Task: estimate the PBEsol result for magnesium hafnium nitride (MgHf3N) [Pm-3m, No. 221].
Answer: ν_VRH 0.290, longitudinal sound velocity vl (polycrystalline) 4.716 km/s, speed of sound (shear waves, polycrystal) 2.563 km/s and Debye temperature from elastic wave velocities 329.4 K

Task: estimate the PBEsol result for Li2O [Fm-3m].
Answer: ν_VRH 0.167, longitudinal sound velocity vl (polycrystalline) 9.295 km/s, speed of sound (shear waves, polycrystal) 5.876 km/s and Debye temperature from elastic wave velocities 962.8 K

Q: What does PBEsol give for magnesium yttrium nitride (Mg2Y6N) [Fm-3m, No. 225]?
A: The ν_VRH is 0.241, the longitudinal sound velocity vl (polycrystalline) is 4.772 km/s, the speed of sound (shear waves, polycrystal) is 2.787 km/s and the Debye temperature from elastic wave velocities is 311.4 K.

Q: What does r2SCAN give for MoMg6 [Fm-3m]?
A: The ν_VRH is 0.314, the longitudinal sound velocity vl (polycrystalline) is 5.640 km/s, the speed of sound (shear waves, polycrystal) is 2.939 km/s and the Debye temperature from elastic wave velocities is 349.8 K.

Q: What does r2SCAN give for KNiCl3 [Pm-3m] (on the lattice of KHgCl3)?
A: The ν_VRH is 0.149, the longitudinal sound velocity vl (polycrystalline) is 3.071 km/s, the speed of sound (shear waves, polycrystal) is 1.972 km/s and the Debye temperature from elastic wave velocities is 209.3 K.

Q: What does r2SCAN give for ordered Ba0.75Sr0.25Po [Pm-3m, No. 221]?
A: The ν_VRH is 0.252, the longitudinal sound velocity vl (polycrystalline) is 2.878 km/s, the speed of sound (shear waves, polycrystal) is 1.657 km/s and the Debye temperature from elastic wave velocities is 153.8 K.

Task: estimate the PBEsol result for scandium gallium bromide (ScGaBr6) [Fm-3m, No. 225].
Answer: ν_VRH 0.265, longitudinal sound velocity vl (polycrystalline) 4.201 km/s, speed of sound (shear waves, polycrystal) 2.375 km/s and Debye temperature from elastic wave velocities 242.7 K

Task: estimate the r2SCAN result for CoAg intermetallic [P4/nmm, No. 129] (remark: doubtful: it relaxed to a cell whose proportions differ from the given one's by over 8%).
Answer: ν_VRH 0.355, longitudinal sound velocity vl (polycrystalline) 4.359 km/s, speed of sound (shear waves, polycrystal) 2.069 km/s and Debye temperature from elastic wave velocities 285.7 K

Q: What does HSE06 give for IrRh7 [Fm-3m]?
A: The ν_VRH is 0.248, the longitudinal sound velocity vl (polycrystalline) is 6.305 km/s, the speed of sound (shear waves, polycrystal) is 3.651 km/s and the Debye temperature from elastic wave velocities is 506.1 K.

Q: What does r2SCAN give for lanthanum indium selenide (La6InSe8) [Fm-3m, No. 225]?
A: The ν_VRH is 0.309, the longitudinal sound velocity vl (polycrystalline) is 4.040 km/s, the speed of sound (shear waves, polycrystal) is 2.126 km/s and the Debye temperature from elastic wave velocities is 227.4 K.

Q: What does HSE06 give for MoCr4Ga intermetallic [F-43m, No. 216]?
A: The ν_VRH is 0.315, the longitudinal sound velocity vl (polycrystalline) is 6.915 km/s, the speed of sound (shear waves, polycrystal) is 3.590 km/s and the Debye temperature from elastic wave velocities is 516.7 K.

Task: estimate the PBEsol result for Cu3SrSi4O12 [Im-3, No. 204] (remark: doubtful: two programs disagree under PBEsol).
Answer: ν_VRH 0.231 and longitudinal sound velocity vl (polycrystalline) 9.211 km/s

Q: What does HSE06 give for ZnIn2 intermetallic [Fm-3m, No. 225]?
A: The ν_VRH is 0.356, the longitudinal sound velocity vl (polycrystalline) is 3.018 km/s, the speed of sound (shear waves, polycrystal) is 1.427 km/s and the Debye temperature from elastic wave velocities is 165.8 K.

Task: estimate the r2SCAN result for lead tin selenide (Pb7SnSe8) [Fm-3m, No. 225].
Answer: ν_VRH 0.258, longitudinal sound velocity vl (polycrystalline) 3.422 km/s, speed of sound (shear waves, polycrystal) 1.953 km/s and Debye temperature from elastic wave velocities 209.8 K

Q: What does r2SCAN give for IrAu7 intermetallic [Fm-3m, No. 225]?
A: The ν_VRH is 0.458, the longitudinal sound velocity vl (polycrystalline) is 3.199 km/s, the speed of sound (shear waves, polycrystal) is 0.888 km/s and the Debye temperature from elastic wave velocities is 117.0 K.

Task: estimate the LDA+U result for cesium rubidium chromium fluoride (Cs2RbCrF6) [Fm-3m, No. 225].
Answer: ν_VRH 0.326, longitudinal sound velocity vl (polycrystalline) 3.917 km/s, speed of sound (shear waves, polycrystal) 1.990 km/s and Debye temperature from elastic wave velocities 254.4 K

Q: What does r2SCAN give for C15 HfW2 [Fd-3m] (on the lattice of TaW2)?
A: The ν_VRH is 0.322, the longitudinal sound velocity vl (polycrystalline) is 4.984 km/s, the speed of sound (shear waves, polycrystal) is 2.555 km/s and the Debye temperature from elastic wave velocities is 329.2 K.

Q: What does PBEsol give for tungsten nickel gallium sulfide (W4NiGaS8) [F-43m, No. 216]?
A: The ν_VRH is 0.373, the longitudinal sound velocity vl (polycrystalline) is 5.079 km/s, the speed of sound (shear waves, polycrystal) is 2.288 km/s and the Debye temperature from elastic wave velocities is 299.3 K.

Task: estimate the HSE06 result for CdBa2SeO6 [Fm-3m, No. 225].
Answer: ν_VRH 0.281, longitudinal sound velocity vl (polycrystalline) 5.606 km/s, speed of sound (shear waves, polycrystal) 3.095 km/s and Debye temperature from elastic wave velocities 430.1 K

Task: estimate the PBEsol result for A15 Mo3Si.
Answer: ν_VRH 0.278, longitudinal sound velocity vl (polycrystalline) 7.055 km/s, speed of sound (shear waves, polycrystal) 3.910 km/s and Debye temperature from elastic wave velocities 533.5 K
In experiments on Mo3Si (Pm-3n), the Debye temperature is 450 K.

Task: estimate the PBEsol result for cubic NbN (constrained to the HfN lattice).
Answer: ν_VRH 0.303, longitudinal sound velocity vl (polycrystalline) 6.956 km/s, speed of sound (shear waves, polycrystal) 3.697 km/s and Debye temperature from elastic wave velocities 547.8 K
In experiments on unstrained NbN (Fm-3m), the Poisson's ratio is 0.26 (sound velocity) and the Debye temperature is 363 K (calorimetric, heat capacity). In experiments on unstrained NbN (hexagonal epsilon-NbN, P63/mmc), the longitudinal speed of sound is 8.77 km/s (ceramic, 300 K, ultrasonic interferometry) and the transverse speed of sound is 4.91 km/s (ceramic, 300 K, ultrasonic interferometry).

Task: estimate the r2SCAN result for Mo4CoRh intermetallic [F-43m, No. 216] (constrained to the Cr4CoRh lattice).
Answer: ν_VRH 0.372, longitudinal sound velocity vl (polycrystalline) 8.245 km/s, speed of sound (shear waves, polycrystal) 3.719 km/s and Debye temperature from elastic wave velocities 550.1 K

Q: What does r2SCAN give for Rb2SiH6 [Fm-3m, No. 225] (constrained to the Cs2SiH6 lattice)?
A: The ν_VRH is 0.160, the longitudinal sound velocity vl (polycrystalline) is 2.937 km/s, the speed of sound (shear waves, polycrystal) is 1.868 km/s and the Debye temperature from elastic wave velocities is 236.9 K.

Task: estimate the HSE06 result for ReSTe [F-43m, No. 216].
Answer: ν_VRH 0.240, longitudinal sound velocity vl (polycrystalline) 4.130 km/s, speed of sound (shear waves, polycrystal) 2.414 km/s and Debye temperature from elastic wave velocities 287.6 K

Q: What does HSE06 give for WPd3 [Pm-3n]?
A: The ν_VRH is 0.353, the longitudinal sound velocity vl (polycrystalline) is 5.043 km/s, the speed of sound (shear waves, polycrystal) is 2.401 km/s and the Debye temperature from elastic wave velocities is 326.3 K.

Q: What does LDA give for Kr [Fm-3m, No. 225]?
A: The ν_VRH is 0.297.

Q: What does HSE06 give for calcium lanthanum oxide (CaLa2O4) [Fd-3m, No. 227]?
A: The ν_VRH is 0.319, the longitudinal sound velocity vl (polycrystalline) is 5.537 km/s, the speed of sound (shear waves, polycrystal) is 2.857 km/s and the Debye temperature from elastic wave velocities is 359.7 K.

Q: What does PBEsol give for TiCu4Cd [F-43m] (on the lattice of ZrCu4Cd)?
A: The ν_VRH is 0.283, the longitudinal sound velocity vl (polycrystalline) is 4.827 km/s, the speed of sound (shear waves, polycrystal) is 2.656 km/s and the Debye temperature from elastic wave velocities is 365.5 K.

Task: estimate the optB86b-vdW result for Cu3Mg intermetallic [Pm-3m, No. 221] (constrained to the Cu3Ag lattice).
Answer: ν_VRH 0.318, longitudinal sound velocity vl (polycrystalline) 4.911 km/s, speed of sound (shear waves, polycrystal) 2.537 km/s and Debye temperature from elastic wave velocities 358.7 K

Task: estimate the PBEsol result for potassium boride (KB6) [Pm-3m, No. 221].
Answer: ν_VRH 0.198, longitudinal sound velocity vl (polycrystalline) 10.88 km/s, speed of sound (shear waves, polycrystal) 6.679 km/s and Debye temperature from elastic wave velocities 999.5 K

Task: estimate the LDA result for LiHfRhSn [F-43m].
Answer: ν_VRH 0.284, longitudinal sound velocity vl (polycrystalline) 4.876 km/s, speed of sound (shear waves, polycrystal) 2.680 km/s and Debye temperature from elastic wave velocities 354.8 K

Task: estimate the HSE06+D3 result for Ne [Fm-3m, No. 225].
Answer: ν_VRH 0.301